First-principles data

GdTaO4 (P2/c), +3% shear strain between [010] and [100]
functional: PBEsol+U
total magnetic moment per atom: 1.2 μ_B/atom
measured: unstrained GdTaO4 (C2/c): saturation moment per atom = 1.147 μB (powder, saturating magnetisation at 2 K and 9 T)

BaVNiP2 (I-4m2), +0.8% biaxial strain in the (110) plane
functional: vdW-DF-cx
total magnetic moment per atom: 0.2 μ_B/atom

C1 Fe1 Mg1 Ni2 (P4/mmm), -1.5% [100] uniaxial strain, lateral dimensions fixed
functional: DFT-PBEsol
total magnetic moment per atom: 0.0 μ_B/atom

F6 Fr1 Ru1 (R$\bar{3}$m)
functional: PBEsol+SOC
total magnetic moment per atom: 0.4 μ_B/atom

CoAlGe (P4/nmm)
functional: OFR2
total magnetic moment per atom: 0.2 μ_B/atom

Cr1 Rh4 (I4/m)
functional: DFT-PBEsol
total magnetic moment per atom: 0.3 μ_B/atom

Cu4 Er1 Pd1 (F$\bar{4}$3m)
functional: DFT-r2SCAN
total magnetic moment per atom: 0.5 μ_B/atom

Zr2CrN (R-3m)
functional: PBEsol+SOC
total magnetic moment per atom: 0.8 μ_B/atom

Co5 Ir3 Nb4 (P2/m)
functional: HSE12s
total magnetic moment per atom: 0.9 μ_B/atom

Au2 Cr1 O2 (P$\bar{3}$m1), (0001) biaxial strain, ε = -1%
functional: DFT (LDA)
remark: doubtful: the k-mesh, or the interpolation on it, may be too coarse
total magnetic moment per atom: 0.5 μ_B/atom

Ba2 La1 O6 Ru1 (R$\bar{3}$)
functional: DFT (LDA)
remark: not the ground state
total magnetic moment per atom: 0.3 μ_B/atom

Au1 Cr1 O2 (R$\bar{3}$m)
functional: DFT-PBEsol
remark: not the ground state
total magnetic moment per atom: 0.8 μ_B/atom

BaIrSiO6 (P312)
functional: PBEsol+SOC
total magnetic moment per atom: 0.1 μ_B/atom

Cr2 Mn1 Te4 (P$\bar{1}$)
functional: DFT-r2SCAN
total magnetic moment per atom: 0.0 μ_B/atom

Co4 Ga3 Hf1 (Im$\bar{3}$m)
functional: DFT-r2SCAN
total magnetic moment per atom: 0.2 μ_B/atom

O (P4$_{2}$/mnm)
functional: HSEsol
total magnetic moment per atom: 1.0 μ_B/atom

Cs3CuF6 (P-1), at 6 GPa
functional: DFT-PBEsol
total magnetic moment per atom: 0.2 μ_B/atom

L12 CrPd3 (Pm-3m), +4.5% shear strain between [110] and [001]
functional: DFT-HSE06
remark: not the ground state
total magnetic moment per atom: 0.9 μ_B/atom

Co2 Ru3 W1 (P$\bar{6}$m2)
functional: r²SCAN+rVV10
total magnetic moment per atom: 0.6 μ_B/atom

Ca2Rh3Li (R-3m)
functional: rVV10
total magnetic moment per atom: 0.1 μ_B/atom

half-Heusler ErPtBi, biaxially strained by +2% in the (001) plane, cell otherwise fixed
functional: WC
remark: doubtful: the run may have ended in a false, metastable or unconverged electronic or spin state
total magnetic moment per atom: 0.9 μ_B/atom

As2 Ca1 Fe2 (P$\bar{3}$m1)
functional: DFT-r2SCAN
remark: not the ground state
total magnetic moment per atom: 1.2 μ_B/atom

ZrWCoSi2 (I-4m2), -3% biaxial strain in the (110) plane
functional: DFT-HSE06
total magnetic moment per atom: 0.5 μ_B/atom

Ag7 Co1 (I4/mmm)
functional: DFT-r2SCAN
remark: not the ground state
total magnetic moment per atom: 0.2 μ_B/atom